| compound | space group | system | expt. | method | remark | result |
|---|---|---|---|---|---|---|
| GaS | - | sheet | - | GGA-PBE | without LO-TO splitting | highest optical phonon frequency at Γ 358 cm-1 |
| Sc2GaAlO6 | P-6m2 | - | - | GGA-PBE | - | computed direct band gap 3.481 eV |
| PbSi₄C₅ | P3m1, no. 156 | - | - | r2SCAN+D3(BJ) | - | volume 11.7 Å3/atom |
| ordered Hf₀.₅Ti₀.₅O₂ | P2₁/c, no. 14 | +2% uniaxial strain along [100] | - | PET-MAD-S 1.6 (machine-learned potential) | - | elastic strain energy 2.651 meV per atom; uniaxial normal stress (compression negative) 3.747 GPa |
| Ir₃RhAl₄ | Im3̄m, no. 229 | - | - | GGA-PBE | without LO-TO splitting | highest optical phonon frequency at Γ 335 cm-1 |
| ordered Ge₀.₁₂₅Si₀.₈₇₅C | R3m, no. 160 | - | - | GFN1-xTB (tight binding) | - | computed energy band gap 1.94 eV |
| SrPbNb2O6 | I-42m | - | - | r2SCAN+rVV10 | doubtful: it includes the strain energy of another functional's geometry | ΔHf -2.65 eV per atom |
| β′-MoO₃ | - | +0.5% biaxial strain in the (001) plane | - | GGA-PBEsol | - | maximum first-shell bond length around oxygen 1.909 Å; strain perpendicular to the (001) plane -0.121 % |
| GeSb₂Se₂Te₂ | - | free-standing 2D crystal | - | rev-vdW-DF2 | doubtful | IP 5.29 eV |
| TaW₂SnS₈ | Pmm2, no. 25 | - | - | rev-vdW-DF2 | - | near-Fermi-level density of states (DOS, window half-width ≈ 0.4 eV) 0.349 states/eV per atom |
| K₂PbZnAs₂ | P6̄m2, no. 187 | - | - | GGA-PBEsol | - | volume 30.8 Å3/atom |
| phenacite-type Ge₃N₄ | - | started as P63 | - | GGA-PBE | doubtful: it includes the strain energy of another functional's geometry | total-energy difference E − E_P63/m -0.04 meV per atom |
| ordered Si₀.₅Ge₀.₂₅Sn₀.₂₅ | P4̄m2, no. 115 | - | - | DFT-LDA | - | volume 23.5 Å3/atom |
| AlB₂N₃ | R32, no. 155 | at 2 GPa | - | rVV10 | - | computed energy band gap 2.11 eV |
| 2H-Ag | - | -0.75% biaxial strain in the (0001) plane | - | PET-OMat-S (machine-learned potential) | - | lowest q = 0 optical phonon frequency ν_opt (minus sign if imaginary) 61.87 cm-1 |
| rock-salt InN | Fm3̄m, no. 225 | on the lattice of ZrN | - | PET-MAD-S 1.6 (machine-learned potential) | - | Voigt–Reuss–Hill shear modulus 119.0 GPa; isotropic Young's modulus in the Voigt–Reuss–Hill (VRH) scheme 302.0 GPa; C11 341.6 GPa; C12 156.4 GPa; C44 140.6 GPa; VRH Poisson's ratio 0.269 |
| WTi₂VSi₄ | Pmm2, no. 25 | -1.5% biaxial strain in the (001) plane | - | SevenNet-l3i5 (machine-learned potential) | doubtful: it relaxed to a cell whose proportions differ from the given one's by over 8% | volume 14.1 Å3/atom |
| Ni₂OS | P3m1, no. 156 | - | - | GGA-PBEsol | - | near-Fermi-level density of states (DOS, window half-width ≈ 0.2 eV) 1.028 states/eV per atom; average electron speed at the Fermi level 2.856 10⁵ m/s |
| HfSnO4 | Cmmm | +1.5% shear strain between [010] and [001] | - | HSE06@PBE | - | computed energy band gap 4.18 eV |
| In3NPAs | Cm | - | - | GGA-PBEsol | - | volume 22.6 Å3/atom |
| normal spinel MgAl₂O₄ | - | - | volume = 9.87 Å³/atom (diffraction) | r²SCAN | - | volume 9.4 Å3/atom |
| CuIn₅O₈ | F4̄3m, no. 216 | +0.5% uniaxial strain along [001] | - | r²SCAN | - | D_calc 6.771 g/cm³; average distance from each atom to its closest neighbor 2.127 Å; shortest Cu nearest-neighbour distance 2.102 Å; maximum first-shell bond length around copper 2.102 Å; average transverse strain -0.191 % |
| ordered Sc₀.₅Al₀.₅N | C2/m, no. 12 | -0.8% biaxial strain in the (010) plane | - | GGA-PBE | - | lattice parameter a 15.72 Å; cell length b 3.061 Å; c lattice constant 5.276 Å; D_calc 4.148 g/cm³; average distance from each atom to its closest neighbor 2.113 Å; shortest N nearest-neighbour distance 2.058 Å |
| TaMnB2 | Amm2 | on the lattice of VMnB2 | - | GGA-PBEsol | - | near-Fermi-level density of states (DOS, window half-width ≈ 0.2 eV) 0.517 states/eV per atom; average electron speed at the Fermi level 3.679 10⁵ m/s; spin polarization P close to the Fermi level 16.37 %; largest local magnetic moment (spin contribution) 1.054 Bohr magnetons |
| ordered Hf₀.₅Zr₀.₂₅Ti₀.₂₅S₂ | P2/m, no. 10 | - | - | SevenNet-0+D3(BJ) (machine-learned potential) | - | compression modulus 45 GPa |
| MoCu | P4/nmm | - | - | PET-OMat-S (machine-learned potential) | - | ΔHf 0.24 eV per atom |
| MgV₂O₄ | Imma, no. 74 | - | MgV2O4 (tetragonally distorted spinel, I-4m2): ordered moment = 0.47 μB (for V, neutron diffraction) | GGA-PBEsol | - | near-Fermi-level density of states (DOS, window half-width ≈ 0.4 eV) 0.467 states/eV per atom; spin polarization P close to the Fermi level 88.43 %; largest local magnetic moment (spin contribution) 1.544 Bohr magnetons |
| TaCrN₂ | P6̄m2, no. 187 | - | - | GGA-PBEsol | - | total magnetic moment per atom 0.19 Bohr magnetons per atom |
| W₂MoReS₈ | Imm2, no. 44 | -2.4% uniaxial strain along [100] | - | optB88-vdW | - | near-Fermi-level density of states (DOS, window half-width ≈ 0.4 eV) 0.221 states/eV per atom; elastic strain energy 5.450 meV per atom; uniaxial normal stress (compression negative) -4.297 GPa |
| Y₂O₃ | R3̄m, no. 166 | - | Y2O3 (Ia-3): volume = 14.87 Å³/atom (diffraction) | GGA-PBE | - | volume 26.4 Å3/atom |
| ordered Ge₀.₈₇₅Sn₀.₁₂₅ | P3m1, no. 156 | - | - | r2SCAN+rVV10 | - | volume 24.1 Å3/atom |
| In₃ScO₆ | R3, no. 146 | - | - | revPBE | - | computed direct band gap 2.187 eV |